crystal, symmetry, case, functional, calculated E_g (direct) [eV], expt.
Al3PAs2, "P63mc, #186", at the lattice parameters of Ga3PAs2, DFT (PBEsol), 1.849, -
delta-HAlO2, "Pmn21, #31", -, PBE0, 8.564, -
ordered PbZr0.5Ti0.5O3, "I4mm, #107", -, PBEsol+U, 2.830, -
ordered Mg0.5Zn0.5O, "Pmn21, #31", at 10 GPa, AM05, 2.195, "Mg0.5Zn0.5O (alloy, P63mc): band gap = 4.5 eV (film)"
ordered SnS0.5Se0.25Te0.25, "Pm, #6", -, HSE06@PBE, 0.991, -
LaOCl, "P4/nmm, #129", -, HSE06@PBE, 6.183, -
MgZn3O4, Amm2, -, PBE0@PBE, 3.863, "Mg0.25Zn0.75O (alloy, wurtzite, P63mc): band gap = 3.8 eV (film, 300 K, optical absorption)"
In3GaSe4, P3m1, -0.5% biaxial strain in the (0001) plane, DFT-LDA, 0.190, -
Rb2AgI3, "P-3m1, #164", -, HSE06@PBE, 3.538, -
PbCdSeTe, "P3m1, #156", -, WC, 1.206, -
Pb3ZrTi2O9, "Pm, #6", "(001) biaxial strain, ε = +2.4%", DFT (PBEsol), 2.280, -
ordered Mg0.25Cd0.75O, "P3m1, #156", uniaxial strain ∥ [0001]: -0.5%, HSE06@PBE, 1.450, -
TiSiC2, "P63mc, #186", -, optB88-vdW, 1.220, -
ordered Cd0.25Zn0.75S0.25Te0.75, "Pmm2, #25", -, DFT (PBEsol), 0.495, -
rocksalt RbCl, "Fm-3m, #225", -, HSE06@PBE, 6.334, "band gap = 8.5 eV (rock salt, mostly low-temperature values)"
matlockite-type BaHCl, -, -, DFT (PBEsol), 3.305, -